MS2 run on Mg2LaZn3 (P6/mmm) (remark: doubtful: it includes the strain energy of another functional's geometry) finished: formation energy = -0.2 eV per atom
r2SCAN+SOC run on TiNbWAg (Pmmm), in the unit cell of TiNbWRu finished: density of states within about 0.2 eV of the Fermi level = 0.798 states/eV per atom, mean Fermi velocity = 3.919 10⁵ m/s
r2SCAN run on Y2ScCu3O6 (C2/m) (remark: doubtful) finished: electron effective mass = 0.68 electron masses
evGW@r2SCAN run on β-tellurium trioxide, -1.6% uniaxial strain parallel to [0001] finished: computed band gap = 4.2 eV; vs lab value: unstrained TeO3 (VF3-type rhombohedral (phase I, beta-TeO3), R-3c): band gap 3.25 eV (powder)
HSE06 run on BaAg2GeSi (Fmm2) finished: volume = 22 Å³ per atom
PBEsol+DMFT run on TiWPtAl3 (Amm2), -3% uniaxial strain along [010], other dimensions held finished: computed band gap = 0.0 eV
r2SCAN run on Ge5Si (P3m1) finished: computed smallest direct gap = 0.661 eV
r2SCAN run on AgZnIn2 (Amm2) finished: lattice constant a = 4.345 Å, lattice constant b = 3.759 Å, lattice constant c = 10.20 Å, density = 8.028 g/cm³, mean distance to the nearest neighbour = 2.735 Å
PBEsol run on Ga2Al4N3As3 (Cm) finished: lowest optical phonon at the zone centre (negative if imaginary) = 45.52 cm⁻¹
r2SCAN run on Mo3TiV2C6 (P3m1) finished: density = 7.172 g/cm³, mean distance to the nearest neighbour = 2.134 Å, lattice constant a = 3.021 Å, lattice constant c = 14.93 Å, mean distance from the Mo site to its 6 nearest neighbours = 2.167 Å
r2SCAN run on CuGaSeTe (I212121), +2.4% biaxial strain in (100), no Poisson relaxation finished: mean distance to the nearest neighbour = 2.518 Å, shortest distance from Ga to its first shell of neighbours = 2.506 Å, longest distance from Ga to its first shell of neighbours = 2.651 Å
PBEsol run on Rb3RhF6 (R-3) finished: density = 4.234 g/cm³, mean distance to the nearest neighbour = 2.218 Å, lattice constant a = 6.551 Å, lattice constant c = 14.98 Å, mean distance from Rb to its 6 nearest neighbours = 2.803 Å
PET-MAD-S 1.6 (machine-learned potential) run on Ga2Se2Te (I41md), under biaxial strain of -3% in the (110) plane finished: energy relative to the unstrained cell = 8.219 meV/atom, mean in-plane stress, positive in tension = -1.574 GPa
sX-LDA run on ordered Ga0.5Al0.5N (P4/nmm), under biaxial strain of +1.6% in the (001) plane finished: computed band gap = 2.8 eV
PBEsol run on CaPbF6 (calcium hexafluoroplumbate) (R-3) (remark: doubtful: two programs disagree under PBEsol) finished: lowest optical phonon at the zone centre (negative if imaginary) = 58.89 cm⁻¹
LDA run on Sr4S3Se (Pm-3m) finished: formation energy = -2.3 eV per atom